Al1 Ga1 O3 (#169)
functional: HSE
theoretical energy band gap: 5.32 eV
lab value: Al1 Ga1 O3 (alloy, R-3c): band gap = 6.45 eV (film, XPS energy-loss onset)